At the HSE06@PBE level, a thin film exposing the (10-10) face of CdO (about 12 Å thick, with Mg for the outermost Cd) shows a computed band gap of 1.57 eV.
At the rev-vdW-DF2 level, a sheet of Ge4SSeTe2 (P21/m) (1 layer) shows a computed band gap of 0.78 eV.
According to PBEsol, a (010) slab of Ba<sub>2</sub>CuO<sub>3</sub> (#71) (8.2 Å film) has a computed band gap of 0.68 eV.
According to HSE06@PBE, a (100) slab of InCl (#63) (6.4 Å film) has a computed band gap of 2.49 eV.
At the HSE06@PBE level, beta-HGaO<sub>2</sub> shows a computed band gap of 4.58 eV. Experiment gives HGaO2 (α, orthorhombic, Pnma) an optical gap of 5.27 eV (direct allowed, sol-gel film on quartz annealed at 300 C, UV-VIS absorption).
According to PBEsol, TiRu2Al (P4/mmm) has a computed band gap of 0.00 eV.
According to HSE06@PBE, MgSn<sub>5</sub>O<sub>6</sub> (#25) has a computed band gap of 0.64 eV.
At the r2SCAN+D3(BJ) level, LiSbO<sub>3</sub> (#148) shows a computed band gap of 3.86 eV.
According to PW91, a nanosheet of NbSSe (#186) (1 layer) has a computed band gap of 0.00 eV.
At the GLLB-SC level, ordered Sn<sub>0.5</sub>Ge<sub>0.5</sub>F<sub>2</sub> (#20) shows a computed band gap of 5.55 eV.
According to PW91, a (001) slab of C49-TiSi<sub>2</sub> (12.5 Å film) has a computed band gap of 0.00 eV. In experiments on bulk TiSi2 (C49, Cmcm), the band gap is 0 eV (metallic, no gap).
According to HSE06, a sheet of PbSb2Te4 (R-3m) (1 layer) has a computed band gap of 1.17 eV.
At the r2SCAN level, GdS (Fm-3m) (remark: not the ground state) shows a computed band gap of 0.00 eV.
At the HSE06@PBE level, a (100) slab of Pb<sub>2</sub>Si<sub>3</sub>C<sub>5</sub> (#5) (11.2 Å film) shows a computed band gap of 1.39 eV.
At the PBE level, the (11-20) surface of ScTe2Sb3Se (R3m) (6.2 Å film) shows a computed band gap of 0.00 eV.
At the HSE06 level, 2H-WSSe shows a computed band gap of 1.29 eV. In the lab, WSSe (P3m1) shows an optical gap of 1.84 eV (film, 1 layer, photoluminescence band centre).
According to HSE06@PBE, the (001) surface of LiAlO2 (P41212) (6.3 Å film) has a computed band gap of 5.52 eV.
At the HSE06@PBE level, a (100) slab of ordered GaP<sub>0.4</sub>As<sub>0.6</sub> (#44) (5.9 Å film) shows a computed band gap of 0.82 eV. Experiment gives bulk GaP0.4As0.6 (alloy, F-43m) a band gap of 1.91 eV (300 K).
According to revPBE, AuCu<sub>2</sub>Al (#47) has a computed band gap of 0.00 eV.
At the PBE level, LiFeF4 (Cmmm) (remark: not the ground state; doubtful) shows a computed band gap of 0.65 eV.
At the HSE06 level, a (001) slab of ordered Sn<sub>0.5</sub>Ge<sub>0.5</sub>O<sub>2</sub> (#13) (5.1 Å film) shows a computed band gap of 4.30 eV.
According to PBE, PtS2 (Pnnm) has a computed band gap of 0.00 eV. In the lab, PtS2 (P-3m1) shows a band gap of 0.95 eV (layer-type structure).
At the PBEsol level, a (001) slab of Mn<sub>2</sub>CoO<sub>3</sub> (#71) (8.9 Å film) shows a computed band gap of 0.00 eV.
At the PBE+D3(BJ) level, a nanosheet of YBiTe<sub>3</sub> (#160) (1 layer) shows a computed band gap of 1.24 eV.